First-principles data

Q: What does DFT (PBEsol) give for CuAu-ordered copper indium sulfide (#115) ((110) biaxial strain, ε = +3%)?
A: The atomic volume is 21.1 A^3/atom.
As measured, unstrained CuInS2 (I-42d) has a volume of 21.20 Å³/atom (diffraction).

Q: What does HSE06 hybrid DFT give for CrMo$_{4}$ intermetallic (#166)?
A: The atomic volume is 14.6 A^3/atom.